formula; symmetry; system; theory; volume [Å³ per atom]; observed
CoIrRuSi6; P3m1, no. 156; -; DFT (PBE); 14.5; -
Rh; P6_3/mmc, no. 194; -; DFT (PBEsol); 13.5; Rh (Fm-3m): volume 13.75 Å³/atom (diffraction)
rocksalt InN; -; -; r2SCAN meta-GGA; 12.7; InN (P63mc): volume 15.39 Å³/atom (diffraction)
I2OTeV2; P4mm, no. 99; -; r2SCAN+rVV10; 22.9; -
O4TaV; I-4m2, no. 119; -2% biaxial strain in the (110) plane; DFT (PBEsol); 11.8; -
CCd4I4; I4/mmm, no. 139; -; r2SCAN meta-GGA; 26.4; -
HfNbSi2O8; P2; -2.4% uniaxial strain along [100]; DFT (PBE); 10.9; -
CoFePt; P3m1, no. 156; -; EAM (force field); 12.3; -
W; -; -; r2SCAN+rVV10; 15.9; volume 15.85 Å³/atom (diffraction)
AlCuPt2; P4/mmm, no. 123; -; DFT-LDA; 13.3; -
Hf2TiNbN4; Pmmm; -1% biaxial strain in the (100) plane; DFT (PBEsol); 10.6; -
HgInPt; P3m1, no. 156; -2.4% biaxial strain in the (0001) plane; DFT (PBEsol); 21.2; -